First-principles data

Ga3ZnY4 in Imm2, (100)-oriented surface, 7.9 Å film / hybrid DFT (HSE06) / work function: 3.13 eV
pyrite-type SiN2, (001)-oriented surface, 11.1 Å film / non-SCC DFTB (tight binding) / surface energy: -0.94 J/m²
CsCl-type CuPd, hafnium-on-copper substitution (Hf_Cu), 25% Hf / WC+SOC (remark: doubtful: the average over energy may be far from the value at the Fermi level itself, and can even change the other way) / DOS within ~0.4 eV of E_F: 0.389 states/eV per atom
γ-tellurium(IV) oxide in P212121, selenium-on-oxygen substitution (Se_O) (next to 1 Te), 1 in 16 / r2SCAN0 / calculated max. energy gap near E_F: 4.472 eV / calculated gap between the highest occupied and lowest unoccupied levels: 4.472 eV [experiment: undoped TeO2 (P41212): band gap 3.58 eV (powder, 295 K, diffuse reflectance)]
Sc2NiGa in P4/mmm, neutral Ni vacancy, 32-atom cell, from the pure elements / DFT (r2SCAN) / defect formation enthalpy ΔH_f: 1.28 eV
Au2NiMg4 in R-3m / PET-OMat-S (machine-learned potential) (remark: without LO-TO splitting) / ω_max(Γ): 274 1/cm
AcFBrI in R3m, 2D sheet, 3 layers / TASK / calculated energy band gap: 5.02 eV
Cu4Ag5 in P31m, (10-10)-oriented surface, 8.3 Å film / DFT (LDA) (remark: doubtful) / DOS within ~0.2 eV of E_F: 0.280 states/eV per atom